First-principles data

Task: estimate the G0W0+BSE result for Mg2ZnO3 [#139] (ε_[110] = -1.2%, uniaxial).
Answer: refractive index at 589 nm with excitons 1.860

Task: estimate the HSE06+BSE result for diamond (carbon) (under biaxial strain of -1.2% in the (110) plane).
Answer: refractive index at 589 nm with excitons 2.506
Experiment gives unstrained C (diamond, Fd-3m) a refractive index of 2.42 (at 514.5 nm).

Task: estimate the HSE06+BSE result for NaHI2 [#140].
Answer: refractive index at 589 nm with excitons 2.342

Task: estimate the G0W0+BSE result for Be2HgSSe2 [#36].
Answer: refractive index at 589 nm with excitons 2.793

Task: estimate the HSE06+BSE result for rhombohedral lanthanum aluminate (ε_[0001] = +0.8%, uniaxial).
Answer: refractive index at 589 nm with excitons 2.151
When unstrained LaAlO3 (R-3c) is measured, the refractive index is 2 (at 1240 nm, spectroscopic ellipsometry).

Q: What does HSE06+BSE give for MgZnSe2 [#115]?
A: The refractive index at 589 nm with excitons is 2.668.

Task: estimate the HSE06+BSE result for BaPbHf2O6 [#44].
Answer: refractive index at 589 nm with excitons 2.388

Task: estimate the HSE06+BSE result for MgCdS2 [#122].
Answer: refractive index at 589 nm with excitons 2.436

Q: What does HSE06+BSE give for silicon carbide [#136] (under biaxial strain of +0.8% in the (001) plane)?
A: The refractive index at 589 nm with excitons is 2.680.
Experiment gives unstrained SiC (α, 6H, P63mc) a refractive index of 2.67.

Q: What does HSE06+BSE give for LaLuY2O6 [#6] (ε_[100] = -0.5%, uniaxial)?
A: The refractive index at 589 nm with excitons is 2.149.

Task: estimate the HSE06+BSE result for AlBN2 [#115] ([100], [001] shear strain component = +1.5%).
Answer: refractive index at 589 nm with excitons 2.219

Task: estimate the HSE06+BSE result for BeMg3SeTeS2 [#8] (ε = +1.6% along [010], all other strain components zero).
Answer: refractive index at 589 nm with excitons 2.507

Q: What does G0W0+BSE give for Be2SbN3 [Cmc21] (on the lattice of Be2PN3)?
A: The refractive index at 589 nm with excitons is 2.381.

Q: What does HSE06+BSE give for InGaO3 [#161] (under biaxial strain of -0.75% in the (0001) plane)?
A: The refractive index at 589 nm with excitons is 2.092.

Task: estimate the HSE06+BSE result for magnesium indium oxide [#63].
Answer: refractive index at 589 nm with excitons 2.181

Task: estimate the HSE06+BSE result for GaAl4PN4 [#1].
Answer: refractive index at 589 nm with excitons 2.496

Q: What does HSE06+BSE give for β-Ge3N4 [P63/m] (+3.6% shear strain between [1-100] and [11-20])?
A: The refractive index at 589 nm with excitons is 2.217.
Experiment gives unstrained Ge3N4 (Fd-3m) a refractive index of 2.4 (Brillouin scattering combined with laser ultrasonics).

Q: What does HSE06+BSE give for Mg2SeCl2 [#164]?
A: The refractive index at 589 nm with excitons is 2.145.

Q: What does HSE06+BSE give for NaLiS [#131]?
A: The refractive index at 589 nm with excitons is 2.219.

Q: What does HSE06+BSE give for wurtzite-derived zinc silicon nitride ([001], [100] shear strain component = +5.4%)?
A: The refractive index at 589 nm with excitons is 2.305.
As measured, ZnSiN2 (Pna21) has a refractive index of 2.205 (film, at 676.4 nm, along c, TE max guided mode, assumed to be n_z).

Q: What does HSE06+BSE give for MgLa2HfO6 [#12]?
A: The refractive index at 589 nm with excitons is 2.166.

Q: What does HSE06+BSE give for yttrium orthoaluminate [#156] ((0001) plane strained biaxially by -3%, remaining dimensions unchanged)?
A: The refractive index at 589 nm with excitons is 2.011.
Experiment gives unstrained YAlO3 (Pnma) a refractive index of 1.95 (298 K, Ce-activated).

Q: What does HSE06+BSE give for Mg2GeO4 [Fd-3m]?
A: The refractive index at 589 nm with excitons is 1.857.
As measured, it has a refractive index of 1.768 (spinel, at 589 nm).

Task: estimate the HSE06+BSE result for ilmenite-type magnesium metagermanate (ε = +1% along [0001], all other strain components zero).
Answer: refractive index at 589 nm with excitons 1.912
When unstrained MgGeO3 (phase not stated) is measured, the refractive index is 1.759 (at 589 nm, greatest principal value).